First-principles data

r2SCAN+U run on MnHf3Se7 [P-3] finished: largest site-resolved magnetic moment = 4.52 Bohr magnetons, spontaneous magnetization = 0.00 T, magnetic energy difference ΔE = E_other − EFM (lowest-energy other order) = -42 meV per magnetic atom
r²SCAN run on D023 MnPd3 finished: largest site-resolved magnetic moment = 4.20 Bohr magnetons, spontaneous magnetization = 0.00 T, abs(P(EF)) = 0.00 %, magnetic energy difference ΔE = E_other − EFM (lowest-energy other order) = -35 meV per magnetic atom [experiment: ordered moment = 4.1 μB (tetragonal, for Mn, 77 K)]
HSE06 run on ZnNiB2O5 [P-1] (remark: the magnetic order is undecided) finished: largest site-resolved magnetic moment = 1.73 Bohr magnetons, spontaneous magnetization = 0.00 T, magnetic energy difference ΔE = E_other − EFM (lowest-energy other order) = 0.0 meV per magnetic atom
r2SCAN+rVV10 run on CsCrSe [P4/nmm] finished: largest site-resolved magnetic moment = 3.82 Bohr magnetons, spontaneous magnetization = 0.00 T, magnetic energy difference ΔE = E_other − EFM (lowest-energy other order) = -354.8 meV per magnetic atom
r2SCAN+U run on InVO3 [Pnma] (remark: the magnetic order is undecided) finished: largest site-resolved magnetic moment = 1.53 Bohr magnetons, spontaneous magnetization = 0.00 T, magnetic energy difference ΔE = E_other − EFM (lowest-energy other order) = -1 meV per magnetic atom
r2SCAN+U+rVV10 run on Cu2V2O7 [C2] (remark: the magnetic order is undecided) finished: largest site-resolved magnetic moment = 0.72 Bohr magnetons, spontaneous magnetization = 0.00 T, magnetic energy difference ΔE = E_other − EFM (lowest-energy other order) = 0.0 meV per magnetic atom [experiment: Cu2V2O7 (Fdd2): ordered moment = 0.93 μB (for Cu, neutron diffraction)]
r²SCAN run on Heusler Co2HfGa finished: largest site-resolved magnetic moment = 1.21 Bohr magnetons, spontaneous magnetization = 0.00 T, abs(P(EF)) = 0.00 %, magnetic energy difference ΔE = E_other − EFM (lowest-energy other order) = -54 meV per magnetic atom [experiment: saturation moment per atom = 0.15 μB]
r2SCAN+U run on Y2ZnMn4Te4O24 [P-1] finished: largest site-resolved magnetic moment = 2.54 Bohr magnetons, spontaneous magnetization = 0.00 T, magnetic energy difference ΔE = E_other − EFM (lowest-energy other order) = -1 meV per magnetic atom
r²SCAN run on Mn3Zn2N [P4_132] (remark: the magnetic order is undecided) finished: largest site-resolved magnetic moment = 3.09 Bohr magnetons, spontaneous magnetization = 0.00 T, abs(P(EF)) = 0.00 %, magnetic energy difference ΔE = E_other − EFM (lowest-energy other order) = -106 meV per magnetic atom
r²SCAN run on BaCa3La6Sc4Mg6Ge10H6 [P4mm] (remark: the magnetic order is undecided) finished: largest site-resolved magnetic moment = 0.24 Bohr magnetons, spontaneous magnetization = 0.05 T, abs(P(EF)) = 41 %, magnetic energy difference ΔE = E_other − EFM (lowest-energy other order) = 0.0 meV per magnetic atom
r2SCAN+U run on zinc-blende CoO finished: largest site-resolved magnetic moment = 2.44 Bohr magnetons, spontaneous magnetization = 0.00 T, magnetic energy difference ΔE = E_other − EFM (lowest-energy other order) = -90 meV per magnetic atom [experiment: CoO (rock salt, Fm-3m): ordered moment = 3.8 μB (for Co)]
r2SCAN+U run on CuAl2O4 [Imma] finished: largest site-resolved magnetic moment = 0.72 Bohr magnetons, spontaneous magnetization = 0.00 T, magnetic energy difference ΔE = E_other − EFM (lowest-energy other order) = -2.2 meV per magnetic atom
r²SCAN run on Cr2Si [I4/mcm] finished: largest site-resolved magnetic moment = 2.73 Bohr magnetons, spontaneous magnetization = 0.00 T, abs(P(EF)) = 0.00 %, magnetic energy difference ΔE = E_other − EFM (lowest-energy other order) = -221 meV per magnetic atom
r2SCAN+rVV10 run on KTcO3 [Pm-3m] finished: largest site-resolved magnetic moment = 0.69 Bohr magnetons, spontaneous magnetization = 0.00 T, abs(P(EF)) = 0.00 %, magnetic energy difference ΔE = E_other − EFM (lowest-energy other order) = -29 meV per magnetic atom
r²SCAN run on CaHf2Be3 [R-3m] finished: largest site-resolved magnetic moment = 0.16 Bohr magnetons, spontaneous magnetization = 0.00 T, abs(P(EF)) = 0.00 %
r2SCANh run on Ca7AgZn8O16 [Pm] finished: largest site-resolved magnetic moment = 0.40 Bohr magnetons, spontaneous magnetization = 0.00 T, magnetic energy difference ΔE = E_other − EFM (lowest-energy other order) = -5 meV per magnetic atom
r2SCAN0 run on Mg15NiO16 [P4_2/mmc] finished: largest site-resolved magnetic moment = 1.67 Bohr magnetons, spontaneous magnetization = 0.08 T
r²SCAN run on Cs3K2Ti8O18 [Pm] finished: largest site-resolved magnetic moment = 0.25 Bohr magnetons, spontaneous magnetization = 0.00 T, abs(P(EF)) = 2 %, magnetic energy difference ΔE = E_other − EFM (lowest-energy other order) = -4 meV per magnetic atom
r2SCAN+U+rVV10 run on Ti4Ge7MoF32 [Pm] (remark: the magnetic order is undecided) finished: largest site-resolved magnetic moment = 2.25 Bohr magnetons, spontaneous magnetization = 0.07 T, magnetic energy difference ΔE = E_other − EFM (lowest-energy other order) = 0.0 meV per magnetic atom
r²SCAN run on τ-MnAl [P4/mmm] finished: largest site-resolved magnetic moment = 3.17 Bohr magnetons, spontaneous magnetization = 0.00 T, abs(P(EF)) = 0.00 %, magnetic energy difference ΔE = E_other − EFM (lowest-energy other order) = -47 meV per magnetic atom [experiment: MnAl (phase not stated): saturation magnetisation = 0.704 T; MnAl (τ, P4/mmm): ordered moment = 1.94 μB (for Mn)]
r2SCAN+rVV10 run on GaCr8Te16 [P3m1] (remark: the magnetic order is undecided) finished: largest site-resolved magnetic moment = 3.11 Bohr magnetons, spontaneous magnetization = 0.00 T, abs(P(EF)) = 0.00 %, magnetic energy difference ΔE = E_other − EFM (lowest-energy other order) = -4 meV per magnetic atom
r²SCAN run on Cu3Re2O9 [P-1] finished: largest site-resolved magnetic moment = 0.43 Bohr magnetons, spontaneous magnetization = 0.06 T, abs(P(EF)) = 100 %, magnetic energy difference ΔE = E_other − EFM (lowest-energy other order) = 8 meV per magnetic atom
r2SCAN+rVV10 run on Mg3VS4 [R-3m] finished: largest site-resolved magnetic moment = 2.39 Bohr magnetons, spontaneous magnetization = 0.00 T, magnetic energy difference ΔE = E_other − EFM (lowest-energy other order) = -105 meV per magnetic atom
r²SCAN run on SrCo3Rh3As4 [P-6m2] finished: largest site-resolved magnetic moment = 1.38 Bohr magnetons, spontaneous magnetization = 0.00 T, abs(P(EF)) = 0.00 %, magnetic energy difference ΔE = E_other − EFM (lowest-energy other order) = -22 meV per magnetic atom
r2SCAN+U run on Na3WO5 [P2_1/c] (remark: the magnetic order is undecided) finished: largest site-resolved magnetic moment = 0.87 Bohr magnetons, spontaneous magnetization = 0.09 T, magnetic energy difference ΔE = E_other − EFM (lowest-energy other order) = 0.0 meV per magnetic atom
r2SCAN+U+rVV10 run on TlFe(BO3)(NO3) [R3] finished: largest site-resolved magnetic moment = 3.86 Bohr magnetons, spontaneous magnetization = 0.00 T, magnetic energy difference ΔE = E_other − EFM (lowest-energy other order) = -12 meV per magnetic atom
r²SCAN run on BaV4C4 [P-42m] finished: largest site-resolved magnetic moment = 0.32 Bohr magnetons, spontaneous magnetization = 0.00 T, abs(P(EF)) = 0.00 %, magnetic energy difference ΔE = E_other − EFM (lowest-energy other order) = -7.3 meV per magnetic atom
r2SCAN0 run on Sr3Y8CrF32 [P1] (remark: the magnetic order is undecided) finished: largest site-resolved magnetic moment = 3.20 Bohr magnetons, spontaneous magnetization = 0.08 T
r2SCAN+U+rVV10 run on CuMg2O3 [P2_1/c] (remark: the magnetic order is undecided) finished: largest site-resolved magnetic moment = 0.69 Bohr magnetons, spontaneous magnetization = 0.21 T, magnetic energy difference ΔE = E_other − EFM (lowest-energy other order) = 0.0 meV per magnetic atom
r²SCAN run on Nb20Co3Pt6Al [Pm] (remark: the magnetic order is undecided) finished: largest site-resolved magnetic moment = 1.53 Bohr magnetons, spontaneous magnetization = 0.03 T, abs(P(EF)) = 7 %, magnetic energy difference ΔE = E_other − EFM (lowest-energy other order) = -14 meV per magnetic atom
r2SCANh run on Sr16Sn7WO32 [P2/m] (remark: the magnetic order is undecided) finished: largest site-resolved magnetic moment = 0.86 Bohr magnetons, spontaneous magnetization = 0.03 T
r2SCAN+U run on CuMnVO4 [P-1] finished: largest site-resolved magnetic moment = 4.15 Bohr magnetons, spontaneous magnetization = 0.00 T, magnetic energy difference ΔE = E_other − EFM (lowest-energy other order) = -65.2 meV per magnetic atom